Calculated properties

Calculations on Ta4CBr (space group P4mm) with vdW-DF-cx yield an atomic volume of 16.9 Å³/atom. Calculations on a 2D slab of InGe2SbS5 with LDA yield a calculated energy band gap of 0.79 eV. With r²SCAN, we obtain for IrCo2Ni (space group P4/mmm) (remark: doubtful; without LO-TO splitting) a highest Γ-point phonon frequency of 251 cm⁻¹. As measured, unstrained InSb (F-43m) has a highest zone-centre phonon of 179.5 cm⁻¹ (300 K, THz-TDS and far-FTIR reflectivity). With MACE-MPA-0 (machine-learned potential), we obtain for wurtzite indium monoantimonide (+1% isotropic strain within the (11-20) plane) (remark: without LO-TO splitting) a highest Γ-point phonon frequency of 170 cm⁻¹.